Calculated properties

revPBE predicts that monoclinic ordered Ge₀.₅Si₀.₅O₂ (Cc, No. 9) (+1.6% biaxial strain in (001), no Poisson relaxation) has a calculated smallest direct gap of 4.019 eV.
HSE predicts that tetragonal lead zirconium titanium oxide (Pb₂ZrTiO₆) (P4mm, No. 99) has a calculated smallest direct gap of 3.919 eV.
LAK predicts that rhombohedral indium gallium aluminum oxide (InGaAl₂O₆) (R3, No. 146) ((101̄0)-plane biaxial strain: -3%) has a calculated smallest direct gap of 4.261 eV.
HSE predicts that rhombohedral PbSiP₂ (R3m, No. 160) (at 3 GPa) has a calculated smallest direct gap of 1.653 eV.
GW (G0W0@PBEsol) gives tetragonal BaTiO₃ a calculated smallest direct gap of 3.953 eV. Measurements on it find a smallest direct gap of 3.05 eV (tetragonal, single crystal, 298 K, from k^2 extrapolation, optical absorption edge).
HSE06@PBE predicts that MgZnSn2O6 (R3) has a calculated smallest direct gap of 3.363 eV.
HSE06@PBE gives monoclinic LaB₃O₆ (C2/c, No. 15) ((001)-plane biaxial strain: +2.4%) a calculated smallest direct gap of 7.887 eV.
HSE06@PBE predicts that cubic rubidium aluminum oxide (RbAlO₂) (Fd3̄m, No. 227) has a calculated smallest direct gap of 4.982 eV.
HSE06@PBE predicts that monoclinic Zn₂AsBr (P2, No. 3) ((001)-plane biaxial strain: -1.6%) has a calculated smallest direct gap of 1.216 eV.
HSE predicts that rhombohedral scandium gallium aluminum selenide (ScGaAl₂Se₆) (R3, No. 146) has a calculated smallest direct gap of 1.783 eV.
HSE06@PBE gives orthorhombic ordered InTe₀.₇₅S₀.₂₅ (Cmmm, No. 65) a calculated smallest direct gap of 0.510 eV.
PBE0@PBE gives hexagonal barium chloride (BaCl₂) (P6̄2m, No. 189) (-1% [0001] uniaxial strain) a calculated smallest direct gap of 6.561 eV.
GW (G0W0@PBE) gives wurtzite AlSb (P63mc) a calculated smallest direct gap of 1.667 eV. Experimentally, AlSb (zincblende, F-43m) has a smallest direct gap of 2.32 eV (77 K, optical).
HSE06@PBE predicts that In4SeS3 (P-3m1) has a calculated smallest direct gap of 1.436 eV.
HSE gives tetragonal strontium calcium titanium oxide (SrCaTi₂O₆) (P4/mmm, No. 123) (at 8 GPa) a calculated smallest direct gap of 3.779 eV.
GW (G0W0@PBE) predicts that cubic perovskite YAlO₃ (Pm3̄m, No. 221) (at 15 GPa) has a calculated smallest direct gap of 5.378 eV.
HSE gives HfSi2O6 (C2/c) a calculated smallest direct gap of 7.336 eV.
GGA-PBEsol gives wolframite-type ScTaO₄ (P2/c, No. 13) a calculated smallest direct gap of 4.078 eV.
RPBE+D3 predicts that GaAl2Sb3 (P3m1) (-2.4% uniaxial strain along [0001]) has a calculated smallest direct gap of 0.275 eV.
GGA-PBE predicts that orthorhombic tantalum oxide (Ta₂O₅) (Pmm2, No. 25) ((100)-plane biaxial strain: +2%) has a calculated smallest direct gap of 2.565 eV. In the lab, unstrained Ta2O5 (Amm2) shows a band gap of 4.0 eV (powder, diffuse reflectance).
HSE06@PBE predicts that Ga2AlN3 (Cm) (+0.75% biaxial strain in the (001) plane) has a calculated smallest direct gap of 3.810 eV. Experimentally, Ga2AlN3 (alloy, P63mc) has a band gap of 4.09 eV (film, photoluminescence peak).
GGA-PBEsol gives antifluorite Rb2Se (Fm-3m) (+2.4% biaxial strain in the (110) plane) a calculated smallest direct gap of 1.876 eV.
HSE gives hexagonal ordered W₀.₅Mo₀.₅S₂ (P6̄m2, No. 187) ((0001)-plane biaxial strain: -2%) a calculated smallest direct gap of 2.426 eV. Measurements on unstrained W0.5Mo0.5S2 (alloy, P63/mmc) find a smallest direct gap of 1.86 eV (300 K, A exciton transition energy, exciton binding not added).
HSE03 gives monoclinic titanium chloride (TiCl₄) (P2/c, No. 13) a calculated smallest direct gap of 3.499 eV.